First-principles data

CaAl2O4 (space group P21/m), -0.8% biaxial strain in the (001) plane | HSE06 hybrid DFT | calculated energy band gap: 6.86 eV
monoclinic Nb-Fe compound Nb3Fe (space group C2/m) | r2SCAN meta-GGA | calculated energy band gap: 0.00 eV
tetragonal Mo-Nb-Cu-Al compound MoNbCu3Al3 (space group P4mm) | HSE06 hybrid DFT | calculated energy band gap: 0.00 eV
Ag2HgGeTeSSe2 (space group P1) | MS1 (remark: doubtful: this method may have relaxed the cell to another structure than the given one) | calculated energy band gap: 0.28 eV
LuHAt2 (space group P63/mmc), at 1 GPa | HSE06+D3 | calculated energy band gap: 3.19 eV
Pb3Ge2Si (space group P3m1), on the lattice of Sn3Ge2Si | HISS | calculated energy band gap: 0.00 eV
K2CdBr2Cl2 (space group C2/m), -0.75% biaxial strain in the (001) plane | DFT (PBEsol) | calculated energy band gap: 3.21 eV
ramsdellite TiO2 (space group Pnma), at 5 GPa | HISS | calculated energy band gap: 4.98 eV [lab value: TiO2 (phase not stated) at ambient pressure: band gap = 3.2 eV (pure)]
tetragonal Pt-Ag-Ga compound Pt2AgGa (space group P4/mmm) | LAK | calculated energy band gap: 0.00 eV
trigonal Cd6SSe7Zn2 (space group P3m1), +4.5% (0001) biaxial strain, out-of-plane dimension fixed | HISS | calculated energy band gap: 1.92 eV
MnP-type vanadium monosulfide | PBEsol+DMFT | calculated energy band gap: 0.00 eV
tetragonal Sr2MnWO6 (strontium manganese tungsten oxide) (space group I4/m) | r²SCAN+rVV10 (remark: not the ground state) | calculated energy band gap: 0.73 eV
rhombohedral gallium(II) sulfide (space group R-3m) | r²SCAN+D3(BJ) | calculated energy band gap: 1.97 eV [lab value: GaS (3-layer polytype, R-3m): band gap = 2.55 eV (film, room-temperature photoluminescence)]
tetragonal RbNa2CuS2 (rubidium sodium copper sulfide) (space group I4/mmm) | PBEsol+D3(BJ) | calculated energy band gap: 2.03 eV
hexagonal Ge2PTi3Zr3 (space group P-62m) | HSE06 hybrid DFT | calculated energy band gap: 0.00 eV
Bi2OS2 (space group Ibam), +1.5% shear strain between [100] and [001] | DFT-LDA | calculated energy band gap: 1.05 eV [lab value: Bi2OS2 (P4/nmm): optical gap = 0.99 eV (from a Tauc plot that assumes a direct transition, at an unstated temperature, by diffuse reflectance, on a powder)]
monoclinic Sr3Al2As4 (strontium aluminum arsenide) (space group C2/c), -0.75% (100) biaxial strain | DFT-LDA | calculated energy band gap: 1.09 eV
trigonal BaV2PdO8 (barium vanadium palladium oxide) (space group P-3) | PBEsol+DMFT | calculated energy band gap: 2.49 eV
hexagonal C3Ca3Se (space group P-6m2), +2% (0001) biaxial strain | GLLB-SC | calculated energy band gap: 2.71 eV
rhombohedral Pd-Au-Zn compound PdAu2Zn2 (space group R-3m), at a pressure of 4.5 GPa | MS0 | calculated energy band gap: 0.00 eV
orthorhombic gallium tantalate (space group Cmmm), uniaxial strain ε = +2% along [100] | GW (G0W0@PBE) | calculated energy band gap: 3.36 eV [lab value: unstrained GaTaO4 (P2/c): band gap = 4.61 eV (powder, diffuse reflectance)]
monoclinic Na2MgZrSe4 (sodium magnesium zirconium selenide) (space group P2/m) | HSE12 | calculated energy band gap: 1.78 eV
rhombohedral MoSeTe (space group R3m), -3% (0001) biaxial strain | HSE12 | calculated energy band gap: 1.46 eV
monoclinic TCNE (space group P21/c), at a pressure of 1 GPa | HSE06+D3(BJ) | calculated energy band gap: 3.04 eV